Calculated properties

r2SCAN run on MgZn2-type Re2Zr finished: Drude plasma energy = 4.2 eV, root mean square electron velocity on the Fermi surface = 0.40 ×10⁶ m/s, D(EF) including both spins = 0.73 per eV per atom, electron–phonon coupling constant λ = 0.96, transport e-ph coupling strength (λtr) = 0.99, λtr-weighted median phonon energy = 14 meV; vs lab value: electron–phonon coupling constant = 0.7 (hexagonal MgZn2-type C14 Laves phase, ceramic, by McMillan's formula, specific heat with McMillan formula)
r2SCAN run on CdPd2Dy2 in P4/mbm finished: percent a-axis strain at 1% volumetric strain = 0.33, per cent change in c-axis length for a unit-cell volume change of 1 per cent = 0.35